Simulation summary

PbSi2N4 (Pm); PBE0@PBE; computed energy gap 2.57 eV
PbRuPAs (P3m1); WC; computed energy gap 0.00 eV
WMo3Te8 (P-6m2), +2% uniaxial strain along [0001]; LDA; computed energy gap 0.73 eV
InAlPAs (R3m), +2% biaxial strain in the (10-10) plane, other dimensions held; HSE06@PBE; computed energy gap 1.15 eV
cubic calcium titanate (Pm-3m); revTPSS; computed energy gap 1.97 eV [observed: CaTiO3 (Pnma): band gap = 3.6 eV (approximate)]
Zn2SSe (Pmn21), +1.6% biaxial strain in the (010) plane; GLLB-SC; computed energy gap 2.68 eV
cubic Laves phase LuAl2 (Fd-3m), +0.75% biaxial strain in the (001) plane; r2SCAN; computed energy gap 0.00 eV [observed: unstrained LuAl2 (C15 (Cu2Mg type), Fd-3m): band gap = 0 eV (a metal, no gap)]
HfSnS2Se2, atomically thin sheet; HSE06 (remark: doubtful: the step to a band edge, which was taken from another method's bands, may not hold here); computed energy gap 0.24 eV
In3Ga2AlP6 (Cm); PBE+D3; computed energy gap 1.23 eV
beta-zirconium nitride chloride, at 4.5 GPa; PBE+D3(BJ); computed energy gap 1.71 eV [observed: ZrNCl (R-3m) at ambient pressure: band gap = 2.5 eV]
Pb8S2Se3Te3 (Pm); PBE0@PBE; computed energy gap 1.76 eV
antimony selenide, atomically thin sheet, -1% biaxial strain in its plane; PBEsol+D3; computed energy gap 0.80 eV
W2MoS3Se3 (Cm), +0.75% biaxial strain in the (001) plane; GFN1-xTB (tight binding); computed energy gap 1.33 eV
Rb4NCl (C2/m), -3.6% biaxial strain in the (001) plane, other dimensions held; LDA; computed energy gap 0.00 eV
tetragonal barium titanate; GW (G₀W₀@PBE); computed energy gap 3.30 eV [observed: band gap = 3.2 eV (tetragonal, approximate)]
Ag2NiSn (Pm); r2SCAN; computed energy gap 0.00 eV
Pb5S2Se2Te (I-4m2); WC; computed energy gap 0.25 eV
I-gold(I) bromide (I41/amd), +3% biaxial strain in the (001) plane; PBE+D3; computed energy gap 1.71 eV
Mo2S3Te (Imm2), +1.6% uniaxial strain along [100], other dimensions held; PBE+D3(BJ); computed energy gap 0.35 eV
SnGePb4 (P3m1), at 1.5 GPa; PBE; computed energy gap 0.00 eV
TiOCl, sheet; PBE+U; computed energy gap 0.00 eV
B1 magnesium telluride; HSE06; computed energy gap 1.05 eV [observed: MgTe (phase not stated): band gap = 3.49 eV]
Cd6Sb3As (R-3m); HSEsol; computed energy gap 0.00 eV
Ga4SnO8 (C2/m); PBE0@PBE; computed energy gap 4.63 eV
Mg3Zn2S5 (I4/mmm); LDA; computed energy gap 0.42 eV
Sc2GaN3 (Immm); PBEsol; computed energy gap 0.76 eV
GeSi5C6 (P3m1), at 6 GPa; PBE+D3(BJ); computed energy gap 1.75 eV
ScTaMo2 (P2/m), +2% biaxial strain in the (001) plane; PBEsol; computed energy gap 0.00 eV
In2Ga3AlP6 (P3m1), on the lattice of In2Ga3AlAs6; r2SCANh; computed energy gap 1.28 eV
platinum diselenide, atomically thin sheet, +1.2% biaxial strain in its plane; revPBE; computed energy gap 1.33 eV
PbSi2Ge3 (Cm), +0.75% biaxial strain in the (100) plane; PBE; computed energy gap 0.00 eV
niobium pentoxide (I4/mmm); HSEsol; computed energy gap 2.30 eV [observed: Nb2O5 (phase not stated): band gap = 3.4 eV (n-type)]